When $\mathrm{Hg_{Ga}}$ in Li$_2$Ga (Cmcm, no. 63) (sublattice concentration 1/12) is calculated with PBEsol (remark: doubtful), the unit cell dimension a is 4.514 Å, the lattice parameter b is 9.466 Å, the lattice parameter c is 4.346 Å and the average nearest-neighbor distance at the 14-coordinate dopant site is 2.921 Å.
We ran PBEsol on $\mathrm{Ti_{Zr}}$ (site 2 of 2) in HfZr$_3$O$_8$ (Amm2, no. 38) (sublattice concentration 1/6) and found that its substitution energy E$_{sub}$ is 1.32 eV.
Experimentally, NiWO4 (P2/c) has an optical gap of 3.0 eV (from a Tauc plot that assumes an indirect gap, at room temperature, by optical absorption, on a platelet of compacted powder). We ran rSCAN on $\mathrm{Ga_{Ni}}$ in wolframite-type NiWO$_4$ (sublattice concentration 1/4) and found that its computed largest energy gap near the Fermi level is 1.482 eV and its computed HOMO-LUMO energy gap ΔE$_{HL}$ is 0.000 eV.
We ran vdW-DF-cx on La substituting for Ba (13-fold site) in Ba5Si3 (P4/ncc) (1 in 20) (remark: doubtful: it includes the strain energy of another functional's geometry) and found that its substitution energy E$_{sub}$ is 0.22 eV.
We ran LDA on BaHgPb (C2/m, no. 12) and found that its DOS within ~0.4 eV of E$_F$ is 0.338 states/eV per atom.
Experiment gives bulk NiAs2 (β, rammelsbergite, marcasite type, Pnnm) a band gap of 0.05 eV (ceramic, thermal gap, approximate, from data at 400-500 K, resistivity vs temperature). We ran PBEsol on a (111) slab of NiAs$_2$ (Fm$\bar{3}$m, no. 225) (6.7 Å thick) and found that its computed band gap E$_g$ is 0.00 eV.
When Al$_5$PAs$_3$Sb (Imm2, no. 44) is calculated with PBEsol, the computed lowest direct bandgap is 1.004 eV.
When Zr$_3$SnS$_8$ (P$\bar{3}$m1, no. 164) is calculated with r2SCAN+rVV10, the heat of formation is -1.51 eV atom⁻¹.
When a (11$\bar{2}$0) slab of Tl$_3$Cl$_2$I (P$\bar{6}$m2, no. 187) (6.9 Å thick) is calculated with PBE0@PBE, the computed band gap E$_g$ is 3.95 eV.
When a neutral Na vacancy (site 3 of 3) in Na5AgF6 (P2/m) (24-atom cell, from the pure elements) is calculated with SevenNet-0 (machine-learned potential), the E$_{form}$ is 3.91 eV.
When Al$_5$InP$_4$As$_2$ (Cm, no. 8) is calculated with PET-MAD-S 1.6+D3(BJ) (machine-learned potential), the bulk modulus K is 76 GPa.
When a (100) slab of beta-NaFeO2-type ZnGeN$_2$ (8.3 Å thick) is calculated with PBE, the E$_{vac}$ − E$_{VBM}$ is 5.51 eV.